Calculated properties

AcCl3 in P6_3/m by r²SCAN+rVV10 => computed smallest valence-to-conduction band separation at the same k-point 5.58 eV
alpha-ZrW2O8 by G0W0@r²SCAN => computed G0W0 band gap 6.01 eV [lab value: optical gap 4.0 eV (at an unstated temperature)]
ReOsPt2Ag2 in P2/m by r²SCAN => computed electronic band gap 0.00 eV
orthorhombic CuGeO3 by r²SCAN+U+rVV10 => theoretical density 5.26 g/cm^3, energy relative to competing phases 43 meV/atom [lab value: density 5.11 g/cm³]
Sc3Ga5O12 in Ia-3d, neutral O vacancy, in the oxygen-rich limit by HSE => formation enthalpy 4.27 eV
NaBiTeSe in R3m by r²SCAN+rVV10 => net magnetic moment μ 0.00 μB per atom
SrLa2Ga2O7 in I4/mmm, (001) surface by r²SCAN => E_vac − E_VBM 4.69 eV
UReB4 in P2/m by r²SCAN => net magnetic moment μ 0.00 μB per atom
Ca8In2O11 in Cmcm by r²SCANh => average volume per atom 13.4 Å³ per atom
Cu6RuV8ReO32 in C2/m by r²SCAN+U+rVV10 (remark: the magnetic order is undecided) => maximum local magnetic moment 1.42 μB, Js 0.02 T, abs((N_↑ − N_↓)/(N_↑ + N_↓)) at EF 97 %, magnetic energy difference ΔE = E_other − EFM (lowest-energy other order) -0.8 meV per magnetic atom
Ag2GeTe3 in Cc by r²SCAN+rVV10 => net magnetic moment μ 0.00 μB per atom
GaAl4S8 in F-43m by r²SCAN+rVV10 => net magnetic moment μ 0.00 μB per atom
Fe7In(P2O7)4 in P1 by r²SCAN+U => net magnetic moment μ 0.00 μB per atom
STAS (Sr3Al3TaSi2O14) by r²SCAN+rVV10 => net magnetic moment μ 0.00 μB per atom
WRu3 in P-6m2 by r²SCAN => theoretical density 14.31 g/cm^3, energy relative to competing phases 131 meV/atom, atomisation energy per atom 6.63 eV/atom, N(EF) 0.98 per eV per atom
Bi2Sn5O13 in P-1 by r²SCAN+rVV10 => net magnetic moment μ 0.00 μB per atom
Ba3TiO5 in I4/mcm by r²SCAN => E_f -3.19 eV/atom
SrCaAlTaO6 (01-12) surface in R3 by r²SCAN => specific surface energy 1.40 J m⁻²
AlV(P2O7)2 in P-1 by r²SCAN+rVV10 => average volume per atom 12.0 Å³ per atom
BiNiO4 in I4_1md by r²SCAN => theoretical density 7.89 g/cm^3, energy relative to competing phases 98 meV/atom, atomisation energy per atom 3.95 eV/atom, N(EF) 0.01 per eV per atom
AlP in P2/m by r²SCAN => E_f -0.70 eV/atom [lab value: AlP (F-43m): formation enthalpy -39.8 kcal/mol (298 K)]
La2Bi in I4/mmm by r²SCAN+rVV10 => average volume per atom 33.9 Å³ per atom
Ti2Au in I4/mmm, interstitial He atom by r²SCAN => He binding energy (one added atom) -2.93 eV, ΔV on adding one He atom 8.8 Å3, change in the cell's net magnetic moment due to a single helium interstitial 0.00 μB
BaGa(BO3)F2 in P6_3/m by DD-r²SCANH with spin-orbit coupling => Eg^dir − Eg (DD-r2SCANH) 0.39 eV